## NiYLa2 (P4mm), platinum-on-nickel substitution, sublattice concentration 1/8
HSE06 results
remark: doubtful: it includes the strain energy of another functional's geometry
energy of substitution: -2.02 eV

## LuScCl4Br2 (C2)
LDA results
ΔEf: -2.31 eV atom⁻¹

## Ni5Rh4Fe4 (P-1)
HSE06 results
density of electronic states g(E) within roughly 0.4 eV on either side of the Fermi level: 0.330 states/eV per atom
spin polarization near EF: -35.11 %
largest local magnetic moment (spin contribution): 3.513 μB

## ordered CuCNSe0.5S0.5 (Pm)
PBEsol results
atomic volume: 17.8 Å³/atom

## ordered Zr0.5Ti0.5Se1.5Te0.5 (P3m1), neutral tellurium-on-titanium antisite, 54-atom simulation cell, with respect to the elemental phases
HSE06+D3(BJ) results
remark: doubtful: it includes the strain energy of another functional's geometry
formation enthalpy: 3.38 eV

## ZrNb5N6 (R32), neutral Zr vacancy, 48-atom cell
PBEsol results
density of electronic states g(E) within roughly 0.4 eV on either side of the Fermi level: 0.284 states/eV per atom

## Al6CuNi3Pt2 (Amm2), manganese-on-platinum substitution (next to 8 Al, 1 Cu, 1 Ni and 4 Pt), sublattice concentration 1/4
LDA results
density of electronic states g(E) within roughly 0.4 eV on either side of the Fermi level: 0.348 states/eV per atom

## Ga4In2TeS3Se2 (Cm)
LDA results
calculated band gap Eg: 0.96 eV

## Al3Co4Ti2 (P-3m1), tin-on-aluminum substitution (14-fold site), sublattice concentration 1/12
HSE12 results
density of electronic states g(E) within roughly 0.4 eV on either side of the Fermi level: 0.232 states/eV per atom
spin polarization near EF: 40.76 %
net spin magnetic moment per cell: 21.3 μB
largest local magnetic moment (spin contribution): 1.828 μB

## Cu2ZrS3 (P21/m), sheet, 2 layers
r2SCAN+D3(BJ) results
remark: doubtful: the cells may differ in a second way, such as a distortion that only some of them made, so their differences needn't come from the stated change
ionization potential (IP): 5.27 eV

## Fe3Pt13 (Amm2), neutral Pt vacancy (site 4 of 7), 32-atom cell
PBEsol results
density of electronic states g(E) within roughly 0.4 eV on either side of the Fermi level: 1.063 states/eV per atom
spin polarization near EF: -15.11 %
net spin magnetic moment per cell: 26.13 μB
largest local magnetic moment (spin contribution): 3.242 μB

## ScSiGeTaO8 (I-4m2), niobium-on-tantalum substitution, sublattice concentration 1/4
SevenNet-l3i5+D3(BJ) (machine-learned potential) results
energy of substitution: 1.21 eV

## Zn3Pt4ScSr2 (C222), copper-on-zinc substitution (5-fold site), sublattice concentration 1/9
PET-MAD-S 1.6 (machine-learned potential) results
energy of substitution: 0.71 eV

## scandium niobate (ScNbO4) (Pnc2), molybdenum-on-niobium substitution, sublattice concentration 1/4
N12-SX results
calculated maximum gap around the Fermi energy: 2.219 eV
calculated electronic gap between occupied and empty levels: 1.966 eV
net spin magnetic moment per cell: 1 μB
largest local magnetic moment (spin contribution): 0.812 μB
lab value: undoped ScNbO4 (monoclinic wolframite-type, P2/c): band gap 4.8 eV (powder, UV-vis diffuse reflectance)

## Al2Cu4Y (I4/mmm)
HSE06 results
density of electronic states g(E) within roughly 0.2 eV on either side of the Fermi level: 0.312 states/eV per atom

## ordered GeS0.5Te0.5 (P21/m), (100) surface plane, d_slab = 17.3 Å
HSE06 results
remark: doubtful: the cells may differ in a second way, such as a distortion that only some of them made, so their differences needn't come from the stated change
surface energy per unit area: -0.01 J m⁻²